Computed values

Calculations on CsLaCl4 in R-3m with HSE yield a calculated band gap of 6.08 eV.
With HSE06@PBE, we obtain for MgCd5S6 in P3m1 a calculated band gap of 2.32 eV.
Calculations on PbZrO3 in Amm2 (+2.4% biaxial strain in the (001) plane) with HSEsol yield a calculated band gap of 3.59 eV.
With PBE+D3(BJ), we obtain for LiGaSSe in P3m1 (on the lattice of InGaSSe) a calculated band gap of 0.00 eV.
Calculations on full-Heusler NbFe2Al in Fm-3m with HSE yield a calculated band gap of 1.25 eV.
Calculations on MgZnO2 in P3m1 (-2.25% biaxial strain in the (0001) plane) with HSE06@PBE yield a calculated band gap of 3.60 eV. When Mg0.5Zn0.5O (alloy) is measured, the band gap is 4.5 eV (film, metastable solid solution).
With GGA-PBE, we obtain for Cu3N in Pm-3m (-1.2% uniaxial strain along [001]) (remark: doubtful: the gap is so narrow that the bands may be crossed or inverted) a calculated band gap of 0.07 eV. As measured, unstrained Cu3N (anti-ReO3, Pm-3m) has an optical gap of 1.92 eV (UV-vis absorption).
Calculations on AlVO4 in P63mc (on the lattice of AlPO4) with HSE03 yield a calculated band gap of 5.21 eV.
With GGA-PBE, we obtain for NbSnSe2Te2 in P2/m a calculated band gap of 0.00 eV.
Calculations on AgAl4 in I4/mmm with MS2 yield a calculated band gap of 0.00 eV.
Calculations on NaAs in P212121 with GGA-PBEsol (remark: doubtful: the cell may not be fully relaxed) yield a calculated band gap of 0.56 eV.
Calculations on MoTiSe3Te in P21/m (on the lattice of HfTiSe3Te) with revPBE yield a calculated band gap of 0.00 eV.
With WC, we obtain for Nb2Co2CuAg in Pmma (+3% shear strain between [100] and [010]) a calculated band gap of 0.00 eV.
With GGA-PBEsol, we obtain for Li2SrSnS4 in I-42m (at 1 GPa) a calculated band gap of 2.40 eV. Experiment gives Li2SrSnS4 (I-42m) at ambient pressure a band gap of 3.1 eV (powder, optical absorption edge).
Calculations on HfSeTe in P3m1 with rev-vdW-DF2 yield a calculated band gap of 0.00 eV.
With GLLB-SC, we obtain for Sr2OI2 in Ibam (+1% biaxial strain in the (100) plane, other dimensions held) a calculated band gap of 6.10 eV.